First-principles data

Formula, Symmetry, Case, Theory, Remark, Volume [Å³ per atom], experiment
hexagonal lanthanum oxysulfide, -, -, GGA-PBE, -, 19.9, volume = 19.70 Å³/atom (diffraction)
cubic calcium titanium oxide, -, -, TPSS, -, 11.6, "CaTiO3 (Pnma): volume = 11.17 Å³/atom (298 K, diffraction)"
SrLa2Sn3O9, P-3m1, at 5 GPa, GGA-PBEsol, -, 13.8, -
Ba2TiSnO6, P4/mmm, -2.25% biaxial strain in the (001) plane, GGA-PBEsol, -, 12.9, -
LiAg2Sb, Fm-3m, -, WC, -, 18.4, -
stannite Cu2CdSiTe4, I-42m, at 2 GPa, SevenNet-0+D3(BJ) (machine-learned potential), doubtful: it relaxed to a cell whose proportions differ from the given one's by over 8%, 26.1, -
RbRu2O6, Fd-3m, -, PET-OMat-S (machine-learned potential), -, 14.6, -
ordered Sn0.125Si0.875, R3, -, GGA-PBE, -, 19.9, -
PbSn9, C2, at 1 GPa, GGA-PBEsol, -, 26.8, -
InGa2As2Bi, P3m1, -, GGA-PBEsol, -, 27.4, -
CoTaSi2, Pmmm, -, GGA-PBE, -, 13.4, -
HfWO5, Amm2, -, PET-OMat-S (machine-learned potential), -, 14.6, -
anti-NiAs-type niobium mononitride, -, -, LDA, -, 10.2, volume = 10.55 Å³/atom (diffraction)
ordered Ge0.3Si0.7, Cm, +1% biaxial strain in the (100) plane, Tersoff (force field), -, 21.1, -
ordered Ge0.0625Si0.9375, Amm2, -, GFN1-xTB (tight binding), -, 22.1, -
ordered W0.25Mo0.75Te2, Pm, -, PBE+D3(BJ), -, 24.4, -
Li2HOCl, Pnma, -, GGA-PBE, -, 15.3, -
TiCu, P4/nmm, -, LDA, -, 13.4, volume = 14.22 Å³/atom (diffraction)
Ba2HgZnO4, P2, +4.5% biaxial strain in the (100) plane, MACE-MPA-0 (machine-learned potential), -, 20.1, -
IrTe2 (iridium ditelluride), C2/m, +1% biaxial strain in the (001) plane, GGA-PBEsol, -, 23.8, "unstrained IrTe2 (C2): volume = 23.77 Å³/atom (100 K, diffraction)"
MgSnGe2O4, Cm, -, rev-vdW-DF2, -, 13.9, -
ordered Hf0.5Ti0.5Si2N4, Pm, -, PET-OMAD-S (machine-learned potential), -, 11.8, -
Au2PdInSn4, Pmn2_1, at 0.5 GPa, GGA-PBE, -, 24.8, -
ordered Mg0.2Zn0.8O, Cm, -, GGA-PBE, -, 12.3, -